Computed values

crystal & symmetry & system & theory & remark & result & experiment \\
\hline
Ca3Ni4Sn4 & Immm & - & r²SCAN & - & density 6.22 g/cc; E$_{compound}$ − E$_{competing}$ phases 102 meV/atom; cohesive energy E$_{c}$ 3.82 eV atom⁻¹; D(E$_{F}$) 0.61 per eV per atom & - \\
Li2ZnSnSe4 & Pc & - & HSE06 & - & calculated minimum direct band gap 2.60 eV & band gap = 2.0 eV (monoclinic) \\
Mg(BrO$_{3}$)$_{2}$·H$_{2}$O & #14 & - & r²SCAN0 & - & atomic volume 13.8 Å^3/atom & - \\
LaNiB$_{3}$O$_{7}$ & #67 & (221) surface & r²SCAN+U & - & IP 6.21 eV & - \\
CrPS$_{3}$ & #12 & - & HSE06 & - & calculated minimum direct band gap 0.77 eV & - \\
LiNO3 (lithium nitrate) & R-3c & - & r²SCANh & - & net magnetic moment μ 0.00 μ_B/atom & - \\
ordered BeSe$_{0.5}$S$_{0.5}$ & #115 & temperature: 300, mass of: S, mass: 79.0 & Boltzmann equation in the hybrid HSE06, with S's mass set to 79 & - & coherence fraction κ$_{C}$/κ$_{L}$ at 300 K (HSE06 phonon BTE, one element's mass changed) 0.05 %; relative contribution of four-phonon processes to the scattering of heat-carrying modes at 300 K, from the HSE06 Boltzmann transport equation with the atomic mass of one element modified 8.3 %; median mean free path for heat conduction at 300 K from the phonon Boltzmann equation with HSE06 and a modified mass for one element 134.9 nm; HSE06 phonon BTE thermal conductivity in the a direction at 300 K with a modified mass for one atomic species 119.68 W/m·K; lattice thermal conductivity along the b axis at 300 K from the Boltzmann transport equation in HSE06 with the atomic mass of one element changed 119.68 W/m·K; lattice thermal conductivity along the c axis at 300 K (BTE, HSE06) with the atomic mass of one element altered 113.25 W/m·K & - \\
Cd$_{5}$In$_{2}$Te$_{8}$ & #119 & - & r²SCAN & - & density 5.62 g/cc; E$_{compound}$ − E$_{competing}$ phases 8 meV/atom; cohesive energy E$_{c}$ 2.42 eV atom⁻¹ & - \\
ZrNbO$_{4}$ & #12 & - & r²SCAN+rVV10 & - & calculated bandgap 0.49 eV & - \\
ScPdCu4 & F-43m & - & anisotropic Eliashberg theory in r²SCAN & - & anisotropic Eliashberg T$_{c}$ (r2SCAN, with any spin-orbit correction) 0.2 K & - \\
Er$_{2}$GeSi$_{2}$ & #71 & - & r²SCAN & - & density 7.70 g/cc; E$_{compound}$ − E$_{competing}$ phases 37 meV/atom; D(E$_{F}$) 0.24 per eV per atom & - \\
FeCrTeO6 & P42nm & - & r²SCAN & - & shear modulus of elasticity 105 GPa; Young modulus 270 GPa & - \\
Tl3RhF6 & Fm-3m & - & BSE on r²SCAN & - & linear dichroism at the F 1s absorption edge 0.00 Mb; BSE depth of the lowest-energy F K-edge XAS peak below the CBM 2.3 eV & - \\
double perovskite Sr$_{2}$CaWO$_{6}$ & #14 & - & r²SCAN with the gap of HSE06, with independent particles & - & maximum principal index of refraction at λ = 532 nm 2.06 & - \\
HfCr2 & Fd-3m & - & r²SCAN+rVV10 & - & calculated bandgap 0.00 eV & - \\
ordered Mg$_{0.5}$Cd$_{0.5}$Se & #33 & - & r²SCAN & - & clamped-ion permittivity ε$_{∞}$ computed with the r2SCAN functional 5.11 & - \\
MnReF$_{6}$ & #148 & - & r²SCAN+U & - & bulk modulus 17 GPa & - \\
InGeO$_{3}$ & #12 & carriers: electrons & PBEsol, with HSE06's band energies & - & mobility of electrons along the most favourable axis, calculated with full matrix elements 100 cm²/Vs; electron weighted mobility μ$_{w}$ (mobility × DOS mass^(3/2)) 69 cm²/Vs; electron transport lifetime τ$_{tr}$ 26 fs; absolute value of the Seebeck coefficient S at n = 10¹⁸ cm⁻³ (n-type, same model) 410 μV K⁻¹; acoustic phonon contribution to electron resistivity (to the nearest 5%) 5 %; electron density-of-states effective mass (HSE06) 0.80 mₑ & - \\
Cu$_{2}$MgGeTe$_{4}$ & #121 & - & phonons at Γ and the response to a field (r²SCAN+rVV10) & - & zero-frequency dielectric constant ε(0) given to AMSET 13.9; ħω_po 28 meV & - \\
Ba$_{2}$HfTiO$_{6}$ & #99 & - & r²SCAN with the gap of HSE06, with independent particles & - & optical constant k of the film at 633 nm 0.00; optical constant n of the film at a wavelength of 633 nm 2.14 & - \\
Mg$_{2}$Ge$_{2}$As$_{3}$P & #5 & - & r²SCANh & - & calculated bandgap 1.97 eV & - \\
CuIn$_{2}$AsTe$_{2}$ & #119 & - & Boltzmann equation in r²SCAN & without scattering by electrons & lattice thermal conductivity anisotropy ratio κ$_{max}$/κ$_{min}$ at 300 K (BTE, r2SCAN) 1.44; r2SCAN phonon thermal conductivity κ$_{ph}$ in the direction of poorest heat conduction at 300 K 6.70 W/m·K; κ$_{l}$,avg (300 K, phonon BTE, r2SCAN) 8.75 W/m·K & - \\
Cd$_{3}$SeS$_{2}$ & #43 & - & strained cells' levels (r²SCAN, without spin-orbit coupling) & - & conduction-band deformation potential 4.0 eV & - \\
MnGaAl2 & I4/mmm & (110) surface & r²SCAN & - & surface formation energy 1.13 J/m^2 & - \\
Ti4Ni2As3 & Amm2 & - & r²SCAN+rVV10 & - & atomic volume 14.2 Å^3/atom & - \\
Er2Pd3In & P-3m1 & - & r²SCAN & - & electrical resistivity due to phonon scattering at 300 K along the least resistive direction 27.36 μΩ·cm & - \\
CsSO2F & Pnma & - & strained cells' stresses (r²SCAN) & - & longitudinal modulus C$_{L}$ as entered in AMSET 24 GPa & - \\
alpha-Zn$_{2}$V$_{2}$O$_{7}$ & #15 & - & HSE06 & - & calculated minimum direct band gap 4.36 eV; density 3.87 g/cc; E$_{compound}$ − E$_{competing}$ phases -44 meV/atom & - \\
B2 IrAl & #221 & - & Eliashberg theory (on r²SCAN's linear response, with PBEsol's spin-orbit correction) & - & γ (r2SCAN, with SOC correction if any) 0.95 mJ/(mol K²); anisotropic Eliashberg T$_{c}$ (r2SCAN, with any spin-orbit correction) 0.0 K; electron-phonon coupling strength 0.10; superconducting transition temperature from isotropic Eliashberg theory 0.0 K; λ × mean-squared phonon energy from r2SCAN (SOC correction included, if any) 49 meV²; ω$_{log}$ (r2SCAN, with any SOC correction) 14.9 meV & - \\
TiGeO$_{4}$ & #113 & - & r²SCAN with the gap of HSE06, with independent particles & - & optical constant k of the film at 633 nm 0.00; optical constant n of the film at a wavelength of 633 nm 2.26 & - \\
scheelite LiYF$_{4}$ & - & - & r²SCAN & - & net magnetic moment μ 0.00 μ_B/atom & - \\
chalcopyrite AgGaS2 & I-42d & - & HSEsol & without LO-TO splitting & highest optical phonon frequency at Γ 372 1/cm & highest zone-centre phonon = 368 cm⁻¹ (a transverse E mode) \\